We ran r²SCAN on CuGaRh2 (space group Fm-3m, cubic) and found that its cell volume per atom is 13.1 Å^3/atom.

We ran r²SCAN on ordered Zr0.5Ti0.5B2 (space group Pmmm, orthorhombic) and found that its cell volume per atom is 9.5 Å^3/atom.

When CrO2Sr (space group Cmcm, orthorhombic) is calculated with r2SCAN+U, the cell volume per atom is 14.8 Å^3/atom.

When O7Pb2Rb4Ti3 (space group P-1, triclinic) (spin-restricted) is calculated with r2SCAN+rVV10, the cell volume per atom is 22.4 Å^3/atom.

We ran r²SCAN on LaMnNiSi2 (space group I-4m2) and found that its cell volume per atom is 17.3 Å^3/atom.

When manganese aluminum germanide (space group P4/nmm, tetragonal) is calculated with PBE, the cell volume per atom is 13.3 Å^3/atom. When it is measured, the volume is 15.15 Å³/atom (diffraction).

When Sr2FeMoO6 (space group I4/m) is calculated with r²SCAN, the cell volume per atom is 12.2 Å^3/atom. In the lab, Sr2FeMoO6 (I4/mmm) shows a volume of 12.28 Å³/atom (diffraction).

We ran r2SCAN+rVV10 on AuI3Pb (space group R-3, rhombohedral) and found that its cell volume per atom is 37.8 Å^3/atom.

When molybdenum tribromide (space group P6_3/mcm, hexagonal) is calculated with r2SCAN+U+rVV10, the cell volume per atom is 29.9 Å^3/atom. Measurements on MoBr3 (Pmmn) find a volume of 28.70 Å³/atom (298 K, diffraction).

We ran r²SCAN on Li2Mg5Ni3O10 (space group C2/m, monoclinic) and found that its cell volume per atom is 8.9 Å^3/atom.

We ran r2SCAN+rVV10 on Rb3AsSe4 (space group I-43m) and found that its cell volume per atom is 34.0 Å^3/atom.

When AsCs2NaO4 (space group P2_1/m, monoclinic) is calculated with PBE, the cell volume per atom is 20.3 Å^3/atom. Measurements on it find a volume of 19.27 Å³/atom (diffraction).

When AgAu2Ca3P3 (space group P6_3/mmc, hexagonal) is calculated with r²SCAN, the cell volume per atom is 20.8 Å^3/atom.

When lutetium(III) selenide (space group Fddd, orthorhombic) is calculated with r²SCAN, the cell volume per atom is 27.1 Å^3/atom.

We ran r2SCAN+rVV10 on CaTe2Tl2 (space group R-3m, rhombohedral) and found that its cell volume per atom is 34.1 Å^3/atom.

When La2CuIrO6 (space group P-1) is calculated with r2SCAN+rVV10, the cell volume per atom is 12.2 Å^3/atom.